DFT results

ScBiS3 (R3c), +0.8% uniaxial strain along [1-100] / r²SCANh / calculated band gap 2.5 eV
Ba3PCl3 (Pm-3m) / HSE06 hybrid DFT / calculated band gap 1.7 eV
AgCuAl4 (P3m1, No. 156) / HSE06 hybrid DFT / calculated band gap 0.0 eV
AgCu2PS4 (Pmn2_1, No. 31) / DFT (PBEsol) / calculated band gap 1.1 eV
Ga2S2Te (Cc), +1.5% uniaxial strain along [100] / HSE06 hybrid DFT / calculated band gap 2.7 eV
YBi3O4Se2 (Amm2, No. 38), +1% (001) biaxial strain / HSE06 hybrid DFT / calculated band gap 2.0 eV
InAlP2 (P-4m2), +2% biaxial strain in the (001) plane / r2SCAN meta-GGA / calculated band gap 2.0 eV; vs measured: In0.5Al0.5P (zincblende random alloy, F-43m): smallest direct gap = 2.6 eV (film, low-temperature optical absorption)
InGa2Al3P6 (P-4m2, No. 115), pressurized to 0.5 GPa / DFT (PBEsol) / calculated band gap 1.4 eV
In6PSb4As (C2, No. 5) / HSE06 hybrid DFT / calculated band gap 0.3 eV
TaNb5N3 (Cm, No. 8) / HSE06 hybrid DFT / calculated band gap 0.0 eV
Pb3Ga3Ge2SbO14 (P321, No. 150) / TPSS / calculated band gap 2.8 eV
Ba2SrIn2As3P (Cm, No. 8) / r2SCAN meta-GGA / calculated band gap 0.5 eV